Al<sub>6</sub>GaAs<sub>7</sub> (I-4m2), point defect Li<sub>i</sub><sup>0</sup>, supercell of 28 atoms; HSE06; calculated largest spacing between adjacent energy levels near the Fermi level 1.843 eV; calculated gap between the highest occupied and lowest unoccupied levels 0.000 eV
InPt<sub>4</sub>P (P4/mmm), point defect P<sub>In</sub><sup>0</sup>, 24-atom supercell, referenced to the pure elements; vdW-DF-C09 (remark: doubtful: it includes the strain energy of another functional's geometry); formation enthalpy 1.04 eV
CuSe2, (10-10) film, about 10 Å thick; LDA; N(E) within ~0.2 eV of E<sub>F</sub> 0.541 states/eV per atom
PtSnGe (F-43m), (110) surface plane, t<sub>film</sub> = 4.4 Å; r²SCAN; work function Φ 4.55 eV
GaAlFe<sub>6</sub>B (P-6); r²SCAN; N(E) within ~0.4 eV of E<sub>F</sub> 0.498 states/eV per atom; spin polarization near the Fermi level -56.35 %; maximum spin magnetic moment on a single atom 2.672 Bohr magnetons; energy of mixing ΔE<sub>mix</sub> (reference states: Fe<sub>6</sub>Al<sub>2</sub>B and Fe<sub>6</sub>Ga<sub>2</sub>B, both in space group P-62m) 1.240 meV atom⁻¹
Fe<sub>2</sub>P<sub>2</sub>O<sub>7</sub> (C2/m); r²SCAN+rVV10; atomic volume 10.9 Å3/atom [experimental value: Fe2P2O7 (P21/c): volume = 10.37 Å³/atom (296 K, diffraction)]
chalcopyrite MgSiP<sub>2</sub>, point defect Rh<sub>Si</sub>, site fraction 1/10; GAM; net magnetic moment of the simulation cell (spin only) 0.998 Bohr magnetons; maximum spin magnetic moment on a single atom 0.345 Bohr magnetons
MgCd2ZnSe4 (P-42m), neutral Mg vacancy, 32-atom cell; HSE06; calculated largest spacing between adjacent energy levels near the Fermi level 1.989 eV; calculated gap between the highest occupied and lowest unoccupied levels 0.000 eV
Pt<sub>9</sub>Hf<sub>2</sub>Sb (P4/mmm), point defect v<sub>Pt</sub><sup>0</sup> (site 2 of 4), supercell of 24 atoms; HSE03; N(E) within ~0.4 eV of E<sub>F</sub> 0.310 states/eV per atom
PtHoSi (Pnma); PBEsol; net spin moment 1.23 μB/atom
Au3Cu2 (Immm), (001) surface, 22.5 Å film; r²SCAN; work function Φ 4.99 eV
ordered Hg<sub>0.4</sub>Zn<sub>0.6</sub>Se<sub>0.4</sub>S<sub>0.2</sub>Te<sub>0.4</sub> (Cm); PET-OMat-S (machine-learned potential); arithmetic mean of the Voigt and Reuss shear moduli 19.65 GPa; Young's modulus (Voigt–Reuss–Hill average) 51.48 GPa; highest zone-center phonon frequency of the computed cell 272.6 cm-1; energy of mixing ΔE<sub>mix</sub> (reference states: Hg<sub>2</sub>Zn<sub>3</sub>Se<sub>3</sub>Te<sub>2</sub> and Hg<sub>2</sub>Zn<sub>3</sub>S<sub>3</sub>Te<sub>2</sub>, both in space group Cm) 0.474 meV atom⁻¹; ν<sub>H</sub> 0.310; longitudinal wave velocity of the polycrystalline aggregate 3.385 km s⁻¹